[hybrid DFT (HSE06)] MgZn3Se4 (I-42m): calculated least direct gap = 2.69 eV, calculated band gap with spin-orbit coupling = 2.55 eV
[r2SCAN+rVV10] lanthanum scandate (LaScO3) (R-3c): calculated least direct gap = 4.62 eV, calculated band gap with spin-orbit coupling = 4.61 eV; vs experiment: LaScO3 (Pnma): band gap 6.0 eV (onset of optical conductivity)